DFT results

MgPa3O8 [Pm-3m] | HSE06 | volume: 12.5 A^3/atom
ZrSbSe [Immm] | r2SCAN+rVV10 | volume: 23.3 A^3/atom
NiTiTeO6 [P42nm] | r2SCAN+U | volume: 10.8 A^3/atom
CaLa2B10O19 [C2] | r²SCAN | volume: 10.3 A^3/atom [experimental value: volume = 10.33 Å³/atom (diffraction)]
CdAu4Ge2S7 [Cc] | r²SCAN | volume: 23.1 A^3/atom
TaGa [P213] | r²SCAN | volume: 16.8 A^3/atom
ordered Cd0.2Zn0.8Se [I-4m2] | r²SCAN | volume: 23.9 A^3/atom
Tm4N3Se [R-3m] | HSE06 | volume: 15.6 A^3/atom